Computed values

r²SCAN predicts that a neutral O vacancy defect in LiNbO2 [P6_3/mmc, hexagonal] (32-atom cell) has a calculated widest gap near the Fermi level of 1.266 eV and a calculated gap between filled and empty levels of 1.266 eV.
GGA-PBEsol gives a (101) film of LaFe2P2 (about 7 Å thick (on the ordered crystal's own axes), with Bi for the outermost P) a work function of 4.34 eV.
revPBE+D3(BJ) gives the (11-20) surface plane of In2Al3P3As2 [R3m, rhombohedral] (8.1 Å film) an electron affinity of 3.90 eV.
GGA-PBEsol gives N substituting for C in HfZrC2 [R-3m] (1 in 14) a density of states within about 0.4 eV of the Fermi level of 0.155 states/eV per atom.
GGA-PBEsol gives C substituting for N (site 3 of 4) in Al2Sc5N7 [I-4m2] (14.3% C) a net spin moment of the cell of 0.959 μB and a largest spin moment on one atom of 0.361 μB.
GGA-PBEsol predicts that a neutral N vacancy in Zr4C3N [Pm-3m] (32-atom cell) has a density of states within about 0.4 eV of the Fermi level of 0.240 states/eV per atom.
GGA-PBEsol gives a (001) film of TaC (about 11 Å thick, with Ti for the outermost Ta) a density of states within about 0.2 eV of the Fermi level of 0.401 states/eV per atom.
GGA-PBEsol predicts that BaSnO2 [P2_1/c, monoclinic] has a bulk modulus of 55 GPa.
GGA-PBEsol gives a neutral Sb vacancy defect in BaCd2Sb2 [P-3m1, trigonal] (30-atom cell, from the pure elements) (remark: doubtful: it includes the strain energy of another functional's geometry) a formation energy of 2.82 eV.
revPBE predicts that the (010) surface of Na2CuF4 [P21/c] (13.8 Å film) has a calculated band gap of 1.14 eV.
r²SCAN gives the (001) surface plane of PdNiGeSi [P2_1, monoclinic] (5.6 Å film) a density of states within about 0.2 eV of the Fermi level of 0.396 states/eV per atom.
HSE06@PBE gives Cd3ZnSeSTe2 [Cm, monoclinic] a calculated band gap of 1.34 eV.
GGA-PBEsol gives NaLiAl2Se4 [C222_1, orthorhombic] a volume of 25.1 Å³/atom.
GGA-PBEsol predicts that AgFeAs [P4/nmm, tetragonal] (remark: doubtful) has a density of states within about 0.4 eV of the Fermi level of 0.513 states/eV per atom.
r2SCAN+rVV10 predicts that the (110) surface of Hf3TiCN3 [P4mm] (6.8 Å film) has a work function of 2.53 eV.
DFT-LDA gives YScIn2N4 [R-3m, rhombohedral] a calculated smallest direct gap of 1.927 eV.
SCAN gives YGaScInN4 [Pmm2] (remark: doubtful) a hole mass (harmonic mean over directions) of 0.650 m_e.
GGA-PBE gives a neutral N interstitial in YGa2N3 [P3m1, trigonal] (24-atom cell, from the pure elements) a formation energy of 2.19 eV.
In the lab, bulk SnO2 (P42/mnm) shows a band gap of 3.6 eV (300 K, optical). GGA-PBEsol gives the (0001) surface plane of SnO2 [P3_221, trigonal] (8.5 Å film) a calculated band gap of 1.74 eV.
GGA-PBEsol gives ordered Mg0.5Cd0.5Se [Cm, monoclinic] a highest zone-centre vibration of the computed cell of 295.6 cm⁻¹.
PBE+D3(BJ) predicts that Al3GaTe2Se2 [P3m1, trigonal] (remark: doubtful) has a mean electronic relative permittivity of 7.975.
revPBE predicts that the (100) surface plane of α-PbO2-type GeO2 (4.4 Å film) (remark: doubtful: it includes the strain energy of another functional's geometry) has a surface energy of 1.01 J/m2.
GGA-PBE gives the (100) surface plane of Ag2PdSn [Pmmn, orthorhombic] (9.3 Å film) (remark: doubtful: it includes the strain energy of another functional's geometry) a surface energy of 0.54 J/m2.
r2SCAN+D3(BJ) gives a sheet of HfTiS4 [P2/m] (1 layer) an electron affinity of 5.66 eV.
GGA-PBE predicts that Mg substituting for Ga in GaIn3N4 [P-43m] (1 in 4) has a substitution energy of 0.59 eV.
GGA-PBEsol predicts that a neutral Al interstitial in NbAl12 [Im-3, cubic] (26-atom cell) has a density of states within about 0.4 eV of the Fermi level of 0.381 states/eV per atom.
DFT-LDA gives Ti2Co3GeSi3 [Amm2, orthorhombic] a calculated band gap of 0.00 eV.
DFT-LDA predicts that a Cd substitutional on Al in ordered In0.5Al0.5N [P3m1, trigonal] (1 in 9) (remark: doubtful: it includes the strain energy of another functional's geometry) has a substitution energy of 4.75 eV.
PBE+D3(BJ) predicts that a sheet of BiSbTe3 [P2_1/m, monoclinic] (2 layers) has a calculated smallest direct gap of 0.504 eV.
EAM (force field) predicts that Ti4Fe3Co [Im-3m, cubic] has a transverse speed of sound in a polycrystal of 2.859 km/s and an elastic Debye temperature of 395.7 K.
Experimentally, Sr2H3NO6 (P-62m) has a volume of 11.20 Å³/atom (293 K, diffraction). MACE-MPA-0 (machine-learned potential) gives Sr2H3NO6 [P-62m, hexagonal] a volume of 11.8 Å³/atom.
rSCAN predicts that ScInAlGaO6 [R3, rhombohedral] has a calculated band gap of 3.86 eV.